DFT results

Task: estimate the r2SCAN+rVV10 result for HgMnCl4 (P2/m, #10).
Answer: volume 24.1 Å³ per atom

Task: estimate the r2SCAN meta-GGA result for TlFeSe2 (C2/m, #12).
Answer: volume 27.2 Å³ per atom
In the lab, TlFeSe2 (C2/m) shows a volume of 25.75 Å³/atom (diffraction).

Q: What does optB86b-vdW give for rhombohedral Sb2Se3 (R-3m, #166)?
A: The volume is 27.1 Å³ per atom.
In the lab, Sb2Se3 (Pnma) shows a volume of 27.09 Å³/atom (diffraction).

Task: estimate the r2SCAN meta-GGA result for CaPd2In (P63/mmc).
Answer: volume 20.6 Å³ per atom

Q: What does r2SCAN meta-GGA give for LiInS2 (P3m1, #156)?
A: The volume is 20.5 Å³ per atom.
As measured, LiInS2 (Pna21) has a volume of 22.43 Å³/atom (diffraction).

Q: What does r2SCAN+rVV10 give for ZnGa(HPO4)(PO4)·2H2O (P2_1, #4) (spin-unpolarized)?
A: The volume is 9.7 Å³ per atom.

Q: What does r2SCAN meta-GGA give for Li2RuO3 (C2/m)?
A: The volume is 8.7 Å³ per atom.

Task: estimate the r2SCAN meta-GGA result for ZrZn3 (P6_3/mmc, #194).
Answer: volume 16.0 Å³ per atom